crystal & symmetry & case & lab value & theory & remark & top zone-centre optical mode [cm-1] \\
\hline
Hg₂InKSe₄ & #23 & - & - & r2SCAN meta-GGA & without LO-TO splitting & 240 \\
AuBTi & #63 & - & - & PET-OMAD-S (machine-learned potential) & without LO-TO splitting & 803 \\
GaVO₄ (gallium vanadate) & #82 & at 4 gigapascals & - & PET-MAD-S 1.6 (machine-learned potential) & without LO-TO splitting & 916 \\
Pt7Ni & Fm-3m & - & - & DFT (PBEsol) & without LO-TO splitting & 214 \\
KNa₂O₄V & #121 & at 2.5 gigapascals & - & r2SCAN meta-GGA & without LO-TO splitting & 842 \\
Co₂PtTi & #123 & (001) biaxial strain, ε = -2.25% & - & DFT (PBEsol) & doubtful: the cells may be in different spin or electronic states, so their differences needn't come from the stated change; without LO-TO splitting & 282 \\
HNTi & #216 & keeping the ZrNH lattice & - & DFT (PBEsol) & without LO-TO splitting & 826 \\
Pt₂S₇Sn₂Te & #8 & +3.6% shear, axes [001] and [010] & - & DFT (PBEsol) & without LO-TO splitting & 333 \\
Hf₂SSe₂Te & #156 & uniaxial strain ε = +0.75% along [112̄0] & - & r²SCAN+D3(BJ) & without LO-TO splitting & 294 \\
zinc blende mercuric selenide & #216 & uniaxial strain ε = -1% along [111] & unstrained HgSe (F-43m): highest zone-centre phonon = 133 cm⁻¹ (90 K, Raman scattering) & DFT (PBEsol) & without LO-TO splitting & 127 \\
IrPZr & #216 & - & - & DFT-LDA & without LO-TO splitting & 260 \\
N₂NbZr₃ & #38 & - & - & PET-MAD-S 1.6 (machine-learned potential) & without LO-TO splitting & 545 \\
AlAuGa₄Sb₆ & #156 & - & - & PET-OMAD-S (machine-learned potential) & without LO-TO splitting & 312 \\
Ga2Se2Te & R-3m & - & - & rVV10 & without LO-TO splitting & 213 \\
Au₂Zn & #36 & - & - & PET-OMat-S (machine-learned potential) & without LO-TO splitting & 182 \\
In2Ga3NAs4 & R3m & +3% biaxial strain in the (0001) plane, other dimensions held & - & PET-OMat-S (machine-learned potential) & without LO-TO splitting & 531 \\
F₈In₂Ta & #12 & - & - & rVV10 & without LO-TO splitting & 674 \\
tetradymite (Bi₂STe₂) & #166 & +1.12% shear, axes [11̄00] and [0001] & - & rVV10 & without LO-TO splitting & 183 \\
Hf2TiSe6 & R-3 & +3% biaxial strain in the (0001) plane & - & r²SCAN+D3(BJ) & without LO-TO splitting & 230 \\
chalcopyrite ZnSnP2 & I-42d & +1.6% biaxial strain in the (100) plane & - & r2SCAN meta-GGA & without LO-TO splitting & 348 \\
Hf₂Se₃Te & #156 & uniaxial strain ε = -0.75% along [11̄00] & - & r²SCAN+D3(BJ) & without LO-TO splitting & 225 \\
M-YTaO4 & C2/c & - & highest zone-centre phonon = 825 cm⁻¹ (powder, Raman at room temperature) & DFT (PBEsol) & without LO-TO splitting & 805 \\
S₂Se₄Sn₃ & #8 & - & - & rVV10 & without LO-TO splitting & 274 \\
Ag₂Se₃Si & #14 & -3.6% uniaxial deformation along [010], cell otherwise fixed & - & HSE06 hybrid DFT & without LO-TO splitting & 478 \\
GeK₂O₄Zn & #82 & - & GeK2O4Zn (Pca21): highest zone-centre phonon = 801.5 cm⁻¹ (powder, Raman) & r2SCAN meta-GGA & without LO-TO splitting & 779 \\
Mg2Bi2O7 & C2/m & - & - & HSE06 hybrid DFT & without LO-TO splitting & 845 \\
KO₆ScTi₂ & #44 & - & - & SevenNet-0 (machine-learned potential) & without LO-TO splitting & 758 \\
CdMg₃S₂Te₂ & #6 & (001) biaxial strain, ε = -1.5% & - & r2SCAN meta-GGA & without LO-TO splitting & 353 \\
Al₃InN₅Sc & #160 & - & - & r2SCAN meta-GGA & without LO-TO splitting & 830 \\
GeNbTa & #69 & - & - & SevenNet-0 (machine-learned potential) & without LO-TO splitting & 247 \\
InGaB2N4 & I-42m & -0.8% biaxial strain in the (110) plane & - & r2SCAN meta-GGA & without LO-TO splitting & 917 \\
orthorhombic tungsten monoboride & - & uniaxial strain ε = +1% along [001] & - & HSE06 hybrid DFT & without LO-TO splitting & 646 \\